Computed values

According to HSE, MgGeN2 (space group P3m1, No. 156) has a computed E_gap of 1.3 eV. Experimentally, MgGeN2 (Pna21) has a band gap of 4.28 eV (film, optical transmittance).

At the r²SCAN level, TiSiC2 (space group P3m1, No. 156) (at the lattice parameters of HfSiC2) shows a computed E_gap of 1.2 eV.

At the HSE level, Ge3Si (space group C2/m, No. 12) (+2% strain applied along the [001] axis) shows a computed E_gap of 0.8 eV.

According to mBJ, LiNO3 (space group R-3c, No. 167) (uniaxial [11-20] strain of +2.25%, laterally clamped) has a computed E_gap of 5.0 eV.

At the WC level, hexagonal CdTe (input structure: wurtzite (B4)) shows a computed E_gap of 0.7 eV. Measurements on CdTe (P63mc) find a band gap of 1.47 eV (film, UV-Vis absorption).

At the GW (G0W0 from PBEsol) level, CdZn3S3Te (space group P3m1) shows a computed E_gap of 0.9 eV.

At the HSE06@PBE level, sellaite (MgF2) ((001)-plane biaxial strain: +2%) shows a computed E_gap of 9.0 eV. As measured, unstrained MgF2 (P42/mnm) has a band gap of 12.4 eV (reflectance).

According to GGA-PBE, AlSb (space group F-43m) (-1.5% biaxial strain in the (001) plane) has a computed E_gap of 1.1 eV. In the lab, unstrained AlSb (zincblende, F-43m) shows a band gap of 1.62 eV.

According to r²SCAN, SnGeO4 (space group Cmmm, No. 65) (+2.4% strain applied along the [010] axis) has a computed E_gap of 1.6 eV.

At the rSCAN level, Ge2ZrTiO6 (space group R3m, No. 160) (uniaxial [0001] strain of +2.4%, laterally clamped) shows a computed E_gap of 2.6 eV.

According to GGA-PBE, HfNbC2 (space group P-6m2) (on the lattice of TiNbC2) has a computed E_gap of 0.0 eV.

At the HSE level, ScGe2SbS5 (space group P3m1, No. 156) shows a computed E_gap of 1.1 eV.

According to HSE06@PBE, AlBN2 (space group P3m1) (+3% biaxial strain in the (0001) plane) has a computed E_gap of 5.8 eV.

At the r²SCAN level, ZrHfCr2N4 (space group P2/m, No. 10) (at the lattice parameters of Cr2HfTiN4) shows a computed E_gap of 0.0 eV.

According to GGA-PBE, Zn5Mg3O8 (space group Pm, No. 6) has a computed E_gap of 1.8 eV.

At the TPSS level, LaH2 (space group Fm-3m) (on the lattice of LuH2) shows a computed E_gap of 0.0 eV.

At the GGA-PBEsol level, BaTaTe3 (space group P63/mmc) shows a computed E_gap of 0.0 eV.

At the HSE level, ideal beta-cristobalite GeO2 (at the lattice parameters of TiO2) shows a computed E_gap of 2.6 eV. Experiment gives unstrained GeO2 (amorphous) an optical gap of 5.6 eV (absorption edge, fused glass).

At the HSE06@PBE level, an atomically thin sheet of ZnCdCl4 (biaxially strained in plane by +1.2%) shows a computed E_gap of 5.3 eV.

According to GGA-PBE, Al2Cr3Ti3C4 (space group P3m1, No. 156) (at the lattice parameters of Ti3Nb3Al2C4) has a computed E_gap of 0.0 eV.

According to GGA-PBEsol, MoWN2 (space group P-3m1, No. 164) (+3% strain applied along the [1-100] axis) has a computed E_gap of 0.0 eV.

At the GGA-PBE level, Y2SSe2 (space group P-6m2, No. 187) ((0001)-plane biaxial strain: +2%) shows a computed E_gap of 0.9 eV.

At the revPBE level, 6H-SiC (space group P63mc, No. 186) ((0001)-plane biaxial strain: +3%) shows a computed E_gap of 1.8 eV. As measured, unstrained SiC (6H, P63mc) has a band gap of 2.9 eV (298 K).

According to HSE06+D3(BJ), vacancy-ordered double perovskite SnCs2I6 ((001)-plane biaxial strain: -2%) has a computed E_gap of 0.5 eV.